Calculated properties

| Formula | Symmetry | System | Method | Remark | Result | experiment |
|---|---|---|---|---|---|---|
| perovskite MgNi3C | - | - | r2SCAN meta-GGA | - | length of lattice vector a 3.782 Å | a = 3.812 Å (powder) |
| hexagonal SrIn2As2 | P6_3/mmc | - | AM05 | - | enthalpy of formation -0.60 eV per atom | - |
| rhombohedral Tl2S (dithallium sulfide) | R3 | on the r2SCAN+rVV10 structure | CAM-B3LYP | - | calculated E_g^dir 3.79 eV | band gap 1.12 eV (anti-CdI2-type superstructure, optical absorption) |
| monoclinic ICl (iodine(I) chloride) | P2_1/c | - | vdW-DF2 | - | average volume per atom 37.8 Å³/atom | volume 35.72 Å³/atom (diffraction) |
| Mn3Al2Si3O12 | Ia-3d | - | BEEF-vdW | - | bulk modulus B_0 160 GPa | bulk modulus 171.8 GPa (spessartine, isothermal, powder XRD compression) |
| cubic Mg2Pb (dimagnesium plumbide) | Fm-3m | - | r²SCAN0 | - | Debye temperature (Θ_D) 287 K | Debye temperature 274 K |
| monoclinic zirconium(IV) oxide | - | - | optB86b-vdW | - | effective isotropic shear modulus μ 89.0 GPa; tensile modulus (isotropic) 226 GPa; Poisson's ratio of a randomly oriented polycrystal 0.269; elastic stiffness constant C11 288 GPa; elastic stiffness constant C12 161 GPa; elastic stiffness constant C13 72.0 GPa | shear modulus 97 GPa (monoclinic, polycrystal, extrapolated to zero porosity), Young's modulus 241 GPa (monoclinic), Poisson's ratio 0.3 (monoclinic, ceramic) |
| orthorhombic Cs2ZnGe3Te8 | P2_12_12_1 | - | AM05 | - | average volume per atom 38.3 Å³/atom | volume 35.86 Å³/atom (293 K, diffraction) |
| vuorelainenite (MnV2O4) | - | - | BEEF-vdW | - | enthalpy of formation -2.11 eV per atom | - |
| Cs2KMnF6 | Fm-3m | - | r²SCAN+D3 | in the listed cell's axes, as a mean over any domains of the calculated I4/mmm structure | elastic stiffness constant C11 77.4 GPa; elastic stiffness constant C12 23.2 GPa; elastic stiffness constant C13 23.2 GPa; elastic stiffness constant C33 77.4 GPa; elastic stiffness constant C44 15.7 GPa; elastic stiffness constant C66 15.7 GPa | - |
| ScCl3 | R-3 | - | HSE06 hybrid DFT | - | enthalpy of formation -2.33 eV per atom | formation enthalpy -220.7 kcal/mol, or -2.393 eV/atom (298 K, solution calorimetry) |
| Li2WO4 | R-3 | - | GGA-PBE | - | length of lattice vector a 14.559 Å; lattice constant c 9.703 Å | a = 14.361, c = 9.602 Å (phenakite type, single crystal, X-ray diffraction) |
| wurtzite CdSe | P63mc | - | HSE06 hybrid DFT | - | calculated band gap 1.53 eV | band gap 1.7 eV (300 K) |
| rhombohedral dibismuth tritelluride | R-3m | - | revPBE | it relaxed far from the starting structure; the highest polar mode's | TO phonon frequency at Γ 134 cm^-1 | - |
| filled skutterudite PrFe4P12 | - | - | OFR2 | - | bulk modulus B_0 163 GPa | - |
| cubic CeSn3 | Pm-3m | - | optB88-vdW | - | average volume per atom 26.6 Å³/atom | volume 26.14 Å³/atom (diffraction) |
| tetragonal Ti2Ag | I4/mmm | - | PET-OMat (a learned potential that was trained on PBE), at its own relaxed structure and not DFT's | - | average volume per atom 17.3 Å³/atom | - |
| orthorhombic CdSb (cadmium monoantimonide) | Pbca | - | r²SCAN+rVV10 | - | elastic stiffness constant C33 78.4 GPa; elastic stiffness constant C44 14.3 GPa; elastic stiffness constant C66 24.0 GPa | - |
| anatase TiO2 | I41/amd | - | r²SCAN0 | - | calculated E_g^dir 5.13 eV | smallest direct gap 3.98 eV (anatase, experiment quoted from earlier work) |
| brown phase BaNd2CuO5 | - | - | PBE+D3 | 4f moments left out | site-resolved spin magnetic moment of Cu 0.55 μ_B | - |
| melilite-type Sr2CdGe2OS6 | - | - | optB88-vdW | - | length of lattice vector a 9.674 Å; lattice constant c 6.229 Å | a = 9.608 Å (tetragonal) |
| alamosite (lead(II) metasilicate) | - | - | HSEsol | - | enthalpy of formation -2.28 eV per atom | formation enthalpy -1145 kJ/mol (298.15 K, critical evaluation of thermochemical measurements) |
| orthorhombic IrS2 (iridium disulphide) | Pnma | - | BEEF-vdW | - | length of lattice vector a 20.131 Å; unit-cell parameter b 3.611 Å; lattice constant c 5.708 Å | a = 19.791, b = 3.567, c = 5.624 Å (diffraction, on the paper's own axes) |
| Heusler Co2MnSn | - | - | revPBE | - | average volume per atom 13.7 Å³/atom | volume 13.57 Å³/atom (diffraction) |